First-principles data

Calculations on Ga3SbPAs [P3m1] (on the lattice of In3SbPAs) with rSCAN yield a calculated band gap of 0.00 eV. With LDA, we obtain for ZrF4 [No. 68] (6 GPa) (remark: doubtful) a hole mass (harmonic mean over directions) of 2.427 m_e. With PBE0, we obtain for GeSnC2 [No. 187] a calculated band gap of 2.17 eV. With GGA-PBE, we obtain for FeRh2Pd [P4mm] a Drude plasma energy (along c) of 3.848 eV, a resistivity times mean free path, ρλ (mean over directions) of 6.352 10⁻¹⁶ Ω m², a resistivity times mean free path, ρλ (in the basal plane) of 5.177 10⁻¹⁶ Ω m² and a resistivity times mean free path, ρλ (along c) of 11.63 10⁻¹⁶ Ω m². With r²SCAN, we obtain for Hf2SnSiO8 [I-4m2] (+2% biaxial strain in the (001) plane, other dimensions held) a calculated band gap of 3.95 eV. Calculations on alpha-Cr2O3 with GGA-PBEsol yield a largest spin moment on one atom of 2.109 μB. Experiment gives it an ordered moment of 2.76 μB (for Cr, extrapolated to 0 K). With HSE06@PBE, we obtain for WMoSSe3 [No. 156] a calculated band gap of 0.93 eV. Calculations on InFe3O6 [R3] with PW91+U (remark: doubtful) yield a hole mass (harmonic mean over directions) of 1.638 m_e. Calculations on CuAu-ordered GaAlN2 with LDA yield a hole mass (harmonic mean over directions) of 0.514 m_e. With r²SCAN, we obtain for Zr2InC MAX phase [P63/mmc] (-2% uniaxial strain along [0001]) a volume of 18.2 Å³ per atom. Calculations on TiSn3S8 [No. 166] with GGA-PBE yield a density of 3.878 g/cm³, a mean distance to the nearest neighbour of 2.526 Å, a lattice constant a of 7.469 Å, a lattice constant c of 17.56 Å and a mean distance from the Ti site to its 6 nearest neighbours of 2.475 Å. Calculations on Ta3AlC2 [No. 194] (-1.5% equibiaxial strain in (0001)) with PET-OMAD-S (machine-learned potential) yield a volume of 12.8 Å³ per atom. In experiments on unstrained Ta3AlC2 (P63/mmc), the volume is 13.18 Å³/atom (293 K, diffraction).